Computed values

When UPd2Sn2 (I4/mmm) is calculated with DFT (r2SCAN), the net magnetization is 0.00 μB/atom.
When Ni13Pd3 (#187) is calculated with DFT (r2SCAN), the volume per atom is 11.5 A^3/atom.
When Rb4HfS4 (I-42m) is calculated with PET-OMat-S (machine-learned potential), the volume per atom is 46.7 A^3/atom.
Measurements on Eu2O2Se (P-3m1) find a = 3.902 Å (single crystal, 100 K, single-crystal X-ray diffraction). When Eu2O2Se (#164) is calculated with DFT-PBEsol, the mass density is 7.656 g/cm^3, the mean nearest-neighbor separation is 2.446 Å, the unit-cell parameter a is 3.870 Å, the unit-cell edge length c is 6.938 Å and the mean distance d_avg of the 6 nearest atoms from the Se site is 3.016 Å.
We ran optB88-vdW on Al2Ti5C3 (#166) (+2% biaxial strain in the (11-20) plane, other dimensions held) and found that its density of states within about 0.2 eV of the Fermi energy is 0.352 states/eV per atom.
We ran HSE06+D3 on TlGaSSe (P63mc) (+2.4% uniaxial strain along [11-20]) and found that its mean transverse strain ε_trans is -0.612 %.
When Ti4Si2SnPb (#10) is calculated with DFT (r2SCAN), the theoretical electronic band gap is 0.00 eV.
We ran DFT-PBEsol on InNa2BS4 (#82) and found that its electron effective mass is 0.31 m_e.
When Pt3CoY2Si4 (#115) is calculated with SevenNet-l3i5 (machine-learned potential), the formation enthalpy is -1.03 eV atom⁻¹.
We ran DFT-PBEsol on VRuCu2 (P4/mmm) and found that its elastic stiffness coefficient c13 is 163.1 GPa, its elastic stiffness coefficient c33 is 292.4 GPa, its elastic stiffness coefficient c44 is 124.3 GPa, its highest spin moment of any atom is 0.090 μB and its ν (Hill average) is 0.346.
We ran r²SCAN+rVV10 on PbS (#186) (-2% biaxial strain in the (0001) plane) and found that its (0001) out-of-plane strain is 3.404 %.
When CuSe2F (#20) is calculated with DFT-PBEsol, the formation enthalpy is -0.58 eV atom⁻¹.
When Fe2CaSi2 (#139) (at 2 GPa) is calculated with MACE-MPA-0 (machine-learned potential), the volume per atom is 15.1 A^3/atom.
We ran optB88-vdW on CoBiO3 (#160) and found that its net magnetization is 0.29 μB/atom.
We ran MACE-MPA-0 (machine-learned potential) on La2SbS (#74) and found that its volume per atom is 30.3 A^3/atom.
We ran PBEsol+SOC on BiRuTi6 (#200) (at 6 GPa) and found that its volume per atom is 15.9 A^3/atom.